Calculated properties

DFT-PBE run on In6AlBN2P6 in Imm2 finished: V/N = 20.9 A^3/atom
GFN1-xTB (tight binding) run on GeBi2Te4 in R-3m finished: V/N = 28.1 A^3/atom [measured: volume 29.61 Å³/atom (diffraction)]
PBE+D3(BJ) run on indium tantalum selenide InTaSe4 in P-6m2, P = 0.5 GPa finished: V/N = 22.4 A^3/atom
MACE-MPA-0 (machine-learned potential) run on intermetallic RuIr2Co in C2/m finished: V/N = 13.6 A^3/atom
DFT (LDA) run on VPtS4 in P2/m finished: V/N = 16.8 A^3/atom
SevenNet-0 (machine-learned potential) run on PbSb2O6-type CaSb2O6 in P-31m, +1.5% uniaxial strain along [1-100] finished: V/N = 14.0 A^3/atom [measured: unstrained CaSb2O6 (P-31m): volume 13.27 Å³/atom (294 K, diffraction)]
PET-OMat-S+D3(BJ) (machine-learned potential) run on ordered W0.25Mo0.75S2 in Imm2, +1% equibiaxial strain in (010) finished: V/N = 17.8 A^3/atom
PBE+D3(BJ) run on WSeTe in P-6m2 finished: V/N = 22.0 A^3/atom
WC run on intermetallic AgCu4NiSn2 in R3m finished: V/N = 14.4 A^3/atom
rigid-ion Morse (force field) run on cubic BaTiO3, relaxed from Pm-3m finished: V/N = 12.8 A^3/atom [measured: volume 13.61 Å³/atom (diffraction)]
DFT (LDA) run on TiSnSi2O8 in P-4m2 finished: V/N = 20.8 A^3/atom
MACE-MPA-0 (machine-learned potential) run on intermetallic Sr2Hg4TlIn in R-3m finished: V/N = 28.5 A^3/atom